Simulation summary

1. Ca3S2Se (space group #71): HSE06 hybrid DFT calculated smallest direct gap 3.782 eV, hole mass (harmonic mean over directions) 0.498 m_e
2. HIrS2 (space group #156): PBEsol+SOC calculated smallest direct gap 1.458 eV
3. Y3TaO7 (space group Cmcm): HSE06 hybrid DFT calculated smallest direct gap 5.268 eV
4. ordered AgIn0.5Ga0.5Se2 (space group #121): HSE06 hybrid DFT calculated smallest direct gap 0.824 eV, hole mass (harmonic mean over directions) 0.239 m_e; vs experimental value: AgIn0.5Ga0.5Se2 (alloy, I-42d): band gap 1.4 eV (optical transmission edge)
5. Mg4Bi2AsPO12 (space group Amm2): HSE06 hybrid DFT calculated smallest direct gap 4.956 eV
6. CdIn2GeSbAs3 (space group #8): r2SCAN meta-GGA (remark: doubtful: the gap is so narrow that the bands may be crossed or inverted) calculated smallest direct gap 0.072 eV
7. ordered Cd0.5Hg0.5BeTe2 (space group #156): TASK calculated smallest direct gap 1.389 eV
8. LaAgSeS (space group P3m1): DFT-LDA calculated smallest direct gap 1.571 eV
9. RbSrH2F (space group P4/mmm): r2SCAN meta-GGA calculated smallest direct gap 3.139 eV
10. Ba4CaSe5 (space group R-3m), +3.38% shear strain between [0001] and [1-100]: HSE06 hybrid DFT calculated smallest direct gap 2.994 eV
11. LaScNb2O8 (space group #82): DD-RSH-CAM calculated smallest direct gap 6.488 eV
12. HgIn4Sb4Se (space group #160), same cell size and shape as HgIn4As4Se: r2SCAN meta-GGA (remark: doubtful: the gap is so narrow that the bands may be crossed or inverted) calculated smallest direct gap 0.083 eV